compound, space group, case, functional, remark, result, measured
monoclinic ordered Ge0.75Si0.25C, Pm, -, DFT (r2SCAN), -, DOS near EF (about ±0.4 eV) 0.219 states/eV per atom, -
rhombohedral MnFeBr4, R-3m, -, r2SCAN+rVV10, "doubtful: the run may have ended in a false, metastable or unconverged electronic or spin state", DOS near EF (about ±0.4 eV) 0.374 states/eV per atom, -
tetragonal Al2GeSe (110) surface, I-42d, 10.1 Å slab, hybrid DFT (HSE06), -, calculated direct band gap 1.230 eV, -
monoclinic Ti8ZnSb2 (100) surface, C2/m, 13.5 Å slab, DFT-PBEsol, -, surface energy γ 1.48 J m-2, -
orthorhombic TaRh2, Cmmm, -, rev-vdW-DF2, doubtful: it includes the strain energy of another functional's geometry, E_f -0.60 eV per atom, -
InAl8, I4/mmm, -, SevenNet-0 (machine-learned potential), -, E_f 0.07 eV per atom, -
monoclinic HfPt2NiSi4, Pm, "Au incorporated on the Pt sublattice (Au(Pt)) (9-fold site), sublattice concentration 1/8", BLYP, -, DOS near EF (about ±0.4 eV) 0.363 states/eV per atom, -
tetragonal FeNi2, I4/mmm, -, r2SCAN+rVV10, -, net spin moment 1.38 Bohr magnetons per atom, "FeNi2 (alloy, Fm-3m): saturation moment per atom = 1.444 μB (2 K, SQUID)"
monoclinic Ba3Zn4Ge2, C2/m, -, r2SCAN+SOC, -, calculated VBM–CBM gap 0.00 eV, -
tetragonal HfCo2B2 (100) surface, I4/mmm, 5.1 Å slab, mBEEF, -, work function 4.67 eV, -
orthorhombic Sr2AuGe3, Fmmm, "Cd incorporated on the Au sublattice (Cd(Au)), sublattice concentration 1/4", r2SCAN+SOC, doubtful: it includes the strain energy of another functional's geometry, substitution energy 1.25 eV, -
PdAu3Cu2In3, P-62m, "(10-10) surface, 19.8 Å film", PET-MAD-S 1.6 (machine-learned potential), -, surface energy γ 1.02 J m-2, -
orthorhombic Mg5Sc6Al, Cmmm, "Ag incorporated on the Mg sublattice (Ag(Mg)) (next to 6 Mg and 8 Sc), sublattice concentration 1/15", HISS, -, DOS near EF (about ±0.4 eV) 0.632 states/eV per atom, -
rhombohedral Cu3P2O8, R3, -, LDA+U, not the ground state, largest on-site spin moment 0.691 μ_B, Cu3P2O8 (P-1): ordered moment = 0.68 μB (for Cu)
SrAg2Al2, Cmme, "Cd substituting for Al (4-fold site), 1 in 12", optB88-vdW, -, DOS near EF (about ±0.4 eV) 0.499 states/eV per atom, -
orthorhombic ordered AlP0.8Sb0.2, Imm2, -, GFN1-xTB (tight binding), -, incompressibility 71 GPa, -